- HfZrS4 (P-3m1): HSE06@PBE calculated smallest direct gap 2.595 eV
- wurtzite GaN (P63mc): LDA (VWN) calculated smallest direct gap 1.717 eV; vs measured: band gap = 3.4 eV (wurtzite, at Γ)
- beta-hafnium nitride chloride, +1.6% biaxial strain in the (0001) plane: PBEsol0 calculated smallest direct gap 4.234 eV; vs measured: unstrained HfNCl (R-3m): smallest direct gap = 4.0 eV (powder, optical spectroscopy)
- matlockite (PbFCl) (P4/nmm): GW (G0W0 from PBE) calculated smallest direct gap 4.776 eV; vs measured: band gap = 5.2 eV (single crystal, reflection spectroscopy)
- Al3PAs2 (P3m1), +1.5% shear strain between [11-20] and [0001]: HSE06+D3(BJ) calculated smallest direct gap 2.842 eV
- InGa3SeS3 (P3m1), +1.6% biaxial strain in the (0001) plane, other dimensions held: HSE06@PBE calculated smallest direct gap 1.591 eV
- beta-indium monoselenide, +0.5% biaxial strain in the (0001) plane: HSE06@PBE calculated smallest direct gap 0.893 eV; vs measured: InSe (P63/mmc): band gap = 1.34 eV (as the energy of the lowest free exciton, at 17 K, by optical absorption, on a single crystal)
- 6H-ZnSe (P63mc), -1.5% uniaxial strain along [1-100]: HSE06+D3(BJ) calculated smallest direct gap 2.499 eV; vs measured: unstrained ZnSe (F-43m): band gap = 2.82 eV
- Ge2Bi2Te5 (Cm): HSE06@PBE (remark: doubtful: the k-points may have missed a band edge, or a crossing of bands) calculated smallest direct gap 0.522 eV
- Cs2SnBr6 (cesium hexabromostannate) (Fm-3m): HSEsol calculated smallest direct gap 2.441 eV
- Cd3ZnSe4 (P3m1), -2.25% biaxial strain in the (0001) plane: HSE06@PBE calculated smallest direct gap 1.436 eV
- SnS2 (tin disulfide) (Fd-3m), -0.5% biaxial strain in the (001) plane: HSE06@PBE calculated smallest direct gap 2.074 eV; vs measured: unstrained SnS2 (P-3m1): smallest direct gap = 2.88 eV (optical measurement)
- MgZnO2 (P3m1), +1.6% uniaxial strain along [0001]: PBE calculated smallest direct gap 1.523 eV; vs measured: MgZnO2 (alloy, P63mc): band gap = 4.5 eV (film)
- Ga3AlP4 (P3m1), +2% uniaxial strain along [0001]: GW (G0W0 from PBEsol) calculated smallest direct gap 2.422 eV
- WMoTe4, two-dimensional (2D) nanosheet, +1.6% biaxial strain in its plane: HSE06@PBE calculated smallest direct gap 1.532 eV
- Sr2ZrTiO6 (Fm-3m): r2SCAN calculated smallest direct gap 2.907 eV
- TiO2 (titanium dioxide) (P6222): r2SCAN calculated smallest direct gap 3.977 eV; vs measured: TiO2 (anatase, I41/amd): smallest direct gap = 3.5 eV
- HfSn5N8 (F-43m), on the lattice of GeSn5N8: PBEsol calculated smallest direct gap 1.145 eV
- Cs2SrV4O12 (P4/mmm), +3% uniaxial strain along [001]: r2SCAN calculated smallest direct gap 2.923 eV
- InAlN2 (Pna21): PBE0@PBE calculated smallest direct gap 3.376 eV; vs measured: Al0.5In0.5N (alloy, wurtzite, P63mc): optical gap = 2.56 eV (film, sputtered on sapphire, degenerate n-type 10^20-10^21 cm-3, Burstein-Moss shifted)
- TlSbS3 (Pnma): LAK (remark: doubtful: the gap is so narrow that the bands may be crossed or inverted) calculated smallest direct gap 0.148 eV
- Ba2ZrTiO6 (P4/mmm): HSEsol calculated smallest direct gap 3.830 eV
- C5SiN8 (I-4): PBE0@PBE calculated smallest direct gap 5.549 eV
- GaBS2 (P-6m2), +1.2% biaxial strain in the (0001) plane: HSE06@PBE calculated smallest direct gap 3.256 eV